strontium bismuth tantalum oxide (Sr<sub>2</sub>BiTaO<sub>6</sub>) in P4/mmm by PBE → a 4.274 Å, c 8.562 Å, theoretical density 7.019 g/cm³, average nearest-neighbor distance ⟨d<sub>NN</sub>⟩ 2.246 Å
MoAg in P4/mmm, +2.4% biaxial strain in the (001) plane by PBEsol → a 2.706 Å, c 4.379 Å, theoretical density 10.56 g/cm³, average nearest-neighbor distance ⟨d<sub>NN</sub>⟩ 2.706 Å, minimum first-shell coordination distance d<sub>min</sub> of Mo 2.706 Å, largest Mo–ligand distance in the first coordination shell 2.908 Å
intermetallic CdAl<sub>5</sub> in P2/m by PBE → a 5.117 Å, unit cell dimension b 2.892 Å, c 7.198 Å, theoretical density 3.858 g/cm³, average nearest-neighbor distance ⟨d<sub>NN</sub>⟩ 2.837 Å, conventional unit cell angle β 91.74 °
HfTi4S3Se7 in P3m1, +2.4% biaxial strain in the (0001) plane by r2SCAN+D3(BJ) → a 3.630 Å, c 29.37 Å, theoretical density 5.047 g/cm³, average nearest-neighbor distance ⟨d<sub>NN</sub>⟩ 2.538 Å, minimum first-shell coordination distance d<sub>min</sub> of Ti 2.445 Å, largest Ti–ligand distance in the first coordination shell 2.594 Å
Pb2TiSnO6 in Pmm2, +1.5% biaxial strain in the (100) plane by PBE → a 3.988 Å, unit cell dimension b 8.123 Å, c 4.341 Å, theoretical density 7.994 g/cm³, average nearest-neighbor distance ⟨d<sub>NN</sub>⟩ 2.069 Å, minimum first-shell coordination distance d<sub>min</sub> of Sn 2.026 Å
Ta2CrO6 in P42/mnm by PBE+U → a 4.803 Å, c 9.430 Å; vs observed: a = 4.745, c = 9.305 Å (diffraction)
indium gallium aluminum oxide (InGa<sub>2</sub>AlO<sub>6</sub>) in R3, 100% unlike-species pairs, R3 ordering by PBE → a 5.132 Å, c 13.82 Å, theoretical density 5.961 g/cm³, average nearest-neighbor distance ⟨d<sub>NN</sub>⟩ 1.956 Å
gold cadmium zirconium selenide (Au<sub>6</sub>CdZrSe<sub>6</sub>) in R3, +0.75% (0001) biaxial strain by PBEsol → a 7.762 Å, c 19.63 Å, theoretical density 9.044 g/cm³, average nearest-neighbor distance ⟨d<sub>NN</sub>⟩ 2.526 Å, minimum first-shell coordination distance d<sub>min</sub> of Cd 2.622 Å, largest Cd–ligand distance in the first coordination shell 2.622 Å
K<sub>2</sub>V<sub>2</sub>Sb<sub>2</sub>O<sub>7</sub> in P-3m1 by PBE+U → a 6.001 Å, c 8.420 Å
magnesium zinc oxide (MgZnO<sub>2</sub>) in P3m1, +1.2% (0001) biaxial strain by PBE → a 3.337 Å, c 10.29 Å, theoretical density 4.072 g/cm³, average nearest-neighbor distance ⟨d<sub>NN</sub>⟩ 2.006 Å, minimum first-shell coordination distance d<sub>min</sub> of Zn 2.009 Å, largest Zn–ligand distance in the first coordination shell 2.024 Å
dysprosium iron gallium selenide (Dy<sub>3</sub>FeGaSe<sub>7</sub>) in P6<sub>3</sub> by PBE → a 10.04 Å, c 6.462 Å; vs observed: a = 9.996, c = 6.398 Å (293 K, diffraction)
hafnium titanium silicide (Hf<sub>3</sub>Ti<sub>5</sub>Si<sub>8</sub>) in Pmm2, pressurized to 5 GPa by r2SCAN → a 3.630 Å, unit cell dimension b 7.442 Å, c 9.038 Å, theoretical density 6.797 g/cm³, average nearest-neighbor distance ⟨d<sub>NN</sub>⟩ 2.589 Å, minimum first-shell coordination distance d<sub>min</sub> of Hf 2.689 Å
NiSi in Pmmn, -2.25% uniaxial strain along [100] by r2SCAN → a 2.883 Å, unit cell dimension b 3.328 Å, c 4.683 Å, theoretical density 6.415 g/cm³, average nearest-neighbor distance ⟨d<sub>NN</sub>⟩ 2.341 Å, minimum first-shell coordination distance d<sub>min</sub> of Si 2.341 Å; vs observed: NiSi (Pmmn): a = 3.021 Å (synchrotron powder XRD, on the paper's own axes); unstrained NiSi (B31 (MnP type), Pnma): density = 5.86 g/cm³
Mn2CoNiGe2 in P-6m2 by PBEsol → a 4.026 Å, c 5.094 Å, theoretical density 8.657 g/cm³, average nearest-neighbor distance ⟨d<sub>NN</sub>⟩ 2.393 Å, minimum first-shell coordination distance d<sub>min</sub> of Mn 2.532 Å, largest Mn–ligand distance in the first coordination shell 2.654 Å
SnPbGe<sub>2</sub>P<sub>2</sub>As<sub>2</sub> in Cm by PBEsol → a 7.038 Å, unit cell dimension b 3.750 Å, c 25.94 Å, theoretical density 6.654 g/cm³, average nearest-neighbor distance ⟨d<sub>NN</sub>⟩ 2.555 Å, conventional unit cell angle β 95.12 °
tungsten molybdenum sulfide (WMo<sub>3</sub>S<sub>8</sub>) in Imm2 by r2SCAN+D3(BJ) → a 3.169 Å, unit cell dimension b 24.68 Å, c 5.490 Å, theoretical density 5.633 g/cm³, average nearest-neighbor distance ⟨d<sub>NN</sub>⟩ 2.400 Å, minimum first-shell coordination distance d<sub>min</sub> of Mo 2.400 Å
HfZrCN in R3m by PBEsol → a 3.246 Å, c 31.73 Å, theoretical density 10.18 g/cm³, average nearest-neighbor distance ⟨d<sub>NN</sub>⟩ 2.261 Å
manganese sulfide (MnS) in Cmc2<sub>1</sub>, uniaxial strain ∥ [100]: -2.25% by PBE → a 3.813 Å, unit cell dimension b 6.694 Å, c 6.436 Å, theoretical density 3.518 g/cm³, average nearest-neighbor distance ⟨d<sub>NN</sub>⟩ 2.364 Å, minimum first-shell coordination distance d<sub>min</sub> of S 2.364 Å; vs observed: unstrained MnS (Fm-3m): density = 4 g/cm³
cesium silver oxide (CsAgO) in I4/mmm, input structure in space group I4/mmm by PBEsol → a 10.14 Å, c 6.140 Å, theoretical density 5.406 g/cm³, average nearest-neighbor distance ⟨d<sub>NN</sub>⟩ 2.339 Å, minimum distance from Ag to any other atom 2.035 Å; vs observed: a = 10.243, c = 6.168 Å (diffraction); CsAgO (KAgO type, I-4): density = 5.26 g/cm³ (X-ray density)
Ge<sub>2</sub>SiN<sub>4</sub> in P2<sub>1</sub>/m, +2.4% (001) biaxial strain by LDA → a 8.022 Å, unit cell dimension b 3.077 Å, c 7.800 Å, theoretical density 4.597 g/cm³, average nearest-neighbor distance ⟨d<sub>NN</sub>⟩ 1.781 Å, minimum first-shell coordination distance d<sub>min</sub> of Ge 1.830 Å
Si<sub>7</sub>Ge<sub>4</sub>Sn<sub>3</sub> in Cm, +3.6% (010) biaxial strain by PBE → a 18.54 Å, unit cell dimension b 4.034 Å, c 10.40 Å, theoretical density 3.892 g/cm³, average nearest-neighbor distance ⟨d<sub>NN</sub>⟩ 2.496 Å, minimum first-shell coordination distance d<sub>min</sub> of Sn 2.606 Å
zirconium niobium nitride (ZrNb<sub>5</sub>N<sub>6</sub>) in C2/m by PBEsol → a 9.865 Å, unit cell dimension b 4.395 Å, c 6.247 Å, theoretical density 8.268 g/cm³, average nearest-neighbor distance ⟨d<sub>NN</sub>⟩ 2.173 Å, conventional unit cell angle β 108.4 °
NaMnAsO<sub>4</sub> in Pnma by PBE (remark: not the ground state) → a 10.90 Å, unit cell dimension b 6.478 Å, c 5.234 Å, theoretical density 3.896 g/cm³, average nearest-neighbor distance ⟨d<sub>NN</sub>⟩ 1.866 Å, minimum first-shell coordination distance d<sub>min</sub> of As 1.703 Å; vs observed: a = 10.853, b = 6.383, c = 5.157 Å (diffraction, on the paper's own axes)
intermetallic Co<sub>6</sub>Pd in C2/m, -2.4% (001) biaxial strain by PBEsol → a 7.721 Å, unit cell dimension b 3.449 Å, c 5.750 Å, theoretical density 10.10 g/cm³, average nearest-neighbor distance ⟨d<sub>NN</sub>⟩ 2.420 Å, minimum first-shell coordination distance d<sub>min</sub> of Pd 2.482 Å
LuSc5Ta2O14 in C2 by PBEsol → a 10.01 Å, unit cell dimension b 7.139 Å, c 7.155 Å, theoretical density 6.403 g/cm³, average nearest-neighbor distance ⟨d<sub>NN</sub>⟩ 2.020 Å, conventional unit cell angle β 90.52 °
niobium tungsten molybdenum telluride (NbWMo<sub>2</sub>Te<sub>8</sub>) in P-6m2 by rVV10 → a 3.631 Å, c 28.32 Å, theoretical density 7.648 g/cm³, average nearest-neighbor distance ⟨d<sub>NN</sub>⟩ 2.785 Å
hafnium titanium nitride (Hf<sub>3</sub>Ti<sub>2</sub>N<sub>5</sub>) in R-3m, -2.4% (0001) biaxial strain by PBE → a 3.073 Å, c 38.82 Å, theoretical density 11.00 g/cm³, average nearest-neighbor distance ⟨d<sub>NN</sub>⟩ 2.181 Å, minimum first-shell coordination distance d<sub>min</sub> of Ti 2.152 Å, largest Ti–ligand distance in the first coordination shell 2.164 Å
Si<sub>2</sub>GeSn in P-6m2, -1.2% (0001) biaxial strain by PBEsol → a 4.004 Å, c 13.53 Å, theoretical density 4.377 g/cm³, average nearest-neighbor distance ⟨d<sub>NN</sub>⟩ 2.443 Å, minimum first-shell coordination distance d<sub>min</sub> of Si 2.379 Å, largest Si–ligand distance in the first coordination shell 2.586 Å
Zn5C2Te in P-62m, -2% biaxial strain in the (0001) plane by PBE → a 6.257 Å, c 3.893 Å, theoretical density 6.021 g/cm³, average nearest-neighbor distance ⟨d<sub>NN</sub>⟩ 2.104 Å, minimum first-shell coordination distance d<sub>min</sub> of Zn 1.946 Å, largest Zn–ligand distance in the first coordination shell 2.041 Å
chalcopyrite CuGaSe2 in I-42d, at 1 GPa by PBE → a 5.641 Å, c 11.20 Å, theoretical density 5.427 g/cm³, average nearest-neighbor distance ⟨d<sub>NN</sub>⟩ 2.427 Å, minimum first-shell coordination distance d<sub>min</sub> of Ga 2.458 Å, largest Ga–ligand distance in the first coordination shell 2.458 Å; vs observed: CuGaSe2 (chalcopyrite, I-42d) at ambient pressure: a = 5.614, c = 11.03 Å (298 K), density = 5.57 g/cm³ (298 K)
SnGeSi<sub>2</sub>O<sub>8</sub> in P3m1 by r2SCAN → a 5.551 Å, c 9.183 Å, theoretical density 2.544 g/cm³, average nearest-neighbor distance ⟨d<sub>NN</sub>⟩ 1.647 Å
SrTiNi2Bi2 in R3m by PBEsol → a 4.371 Å, c 23.91 Å, theoretical density 8.447 g/cm³, average nearest-neighbor distance ⟨d<sub>NN</sub>⟩ 2.573 Å, minimum first-shell coordination distance d<sub>min</sub> of Ti 2.290 Å, largest Ti–ligand distance in the first coordination shell 2.290 Å